According to r²SCAN+D3(BJ), C10H4Br4N2 [Cc] (under an applied pressure of 2 GPa) has an average electron effective mass of 2.51 m₀. According to BEEF-vdW, RhNiAgRu3 [Amm2] has a volume of 14.4 A^3/atom. According to rVV10, C8H6F3NO [P-1] (under an applied pressure of 4.5 GPa) has a volume of 8.1 A^3/atom. In experiments on C8H6F3NO (P-1) at ambient pressure, the volume is 10.30 Å³/atom (150 K, diffraction). At the mBEEF level, B2 RhAl [Pm-3m] shows an electronic density of states near the Fermi level (within about 0.2 eV) of 0.245 states/eV per atom and a Fermi-surface average of v_F of 5.876 10⁵ m/s.